Crystal	Space group	System	Theory	Remark	Atomic volume [A^3/atom]	measured
YLuSb	P4/nmm	-	PET-OMAD-S (machine-learned potential)	-	26.2	-
In₂LiAsS₂	No. 119	-	LDA	-	23.3	-
fcc nickel	-	-	vdW-DF-cx	-	10.5	volume 10.94 Å³/atom (293 K, diffraction)
Ge₃Si₁₃	No. 160	-	PBEsol	-	20.5	-
HfCu₂Cs₂Se₄	No. 1	-	r2SCAN	-	30.2	-
NiIrZr₂	No. 38	-	GAM	doubtful: it relaxed to a cell whose proportions differ from the given one's by over 8%	17.8	-
FeCo2Al3	P4/mmm	-	EAM (force field)	-	13.1	-
In₂IrBa	No. 63	-0.5% biaxial strain in the (001) plane	SevenNet-0 (machine-learned potential)	-	26.9	unstrained In2IrBa (Cmcm): volume 25.71 Å³/atom (diffraction)
Sr2HfPtO6	Fm-3m	-	vdW-DF-C09	-	12.9	-
TaGeSb	No. 129	-	PET-OMat-S (machine-learned potential)	-	19.5	-
chromium monoarsenide	No. 109	-	SevenNet-0 (machine-learned potential)	-	16.1	CrAs (Pnma): volume 15.57 Å³/atom (diffraction)
Cd2HfZrN4	Cmmm	-	PBEsol	-	12.2	-
Ta2N	P-31m	-2.4% uniaxial strain along [1-100]	HSE12	-	13.0	-
C₃H₆O	No. 14	-	r²SCAN+D3(BJ)	-	8.2	volume 8.25 Å³/atom (295 K, diffraction)
HfWMn4	F-43m	-	PET-OMAD-S (machine-learned potential)	-	12.7	-
C₁₄H₁₄Cl₂N₂OCd	No. 2	-	r²SCAN+D3(BJ)	-	10.9	volume 11.64 Å³/atom (293 K, diffraction)
WIn₆O₁₂	No. 148	-	HSE06	-	12.3	volume 12.19 Å³/atom (diffraction)
Cd4Zn2S3Te3	P3m1	-	PET-OMat-S+D3(BJ) (machine-learned potential)	-	27.6	-
Al₄Cr₃	No. 139	-2.4% biaxial strain in the (001) plane	PET-OMat-S (machine-learned potential)	-	13.3	-
Mo2O2ICl7	P1	at 0.5 GPa	rev-vdW-DF2	-	23.3	-
AlAu₅	No. 123	-	MS0	-	16.5	-
Ga₃AlTeSeS₂	No. 1	P1 order with 50% unlike pairs	r²SCAN+D3(BJ)	-	24.5	-
CuZr2Sb3	P-4m2	-	LDA	-	21.1	volume 22.51 Å³/atom (diffraction)
Pb₃Cd₂S₃Se₂	No. 44	-	PBEsol	-	24.4	-